alpha-HgCrO4 by HSE → theoretical VBM–CBM gap 2.8 eV
MgF2·4H2O (No. 14) by GW (G0W0@r²SCAN) → theoretical VBM–CBM gap 10.2 eV
SrIBr (No. 62) by HSE → theoretical VBM–CBM gap 5.0 eV [expt.: optical gap = 5.7 eV (78 K)]
AgCrSe2 (No. 160) by HSE → theoretical VBM–CBM gap 1.2 eV [expt.: band gap = 0.5 eV (ordered layered phase, single crystal, optical conductivity from reflectivity)]
AcCuOS (No. 129) by r²SCANh → theoretical VBM–CBM gap 2.7 eV
wurtzite MgS (No. 186) by HSE → theoretical VBM–CBM gap 4.6 eV
NbOF3 (Cmcm) by r²SCAN+rVV10 → theoretical VBM–CBM gap 3.0 eV
Li3AuS2 (No. 72) by DD-r²SCANH with spin-orbit coupling → theoretical VBM–CBM gap 3.2 eV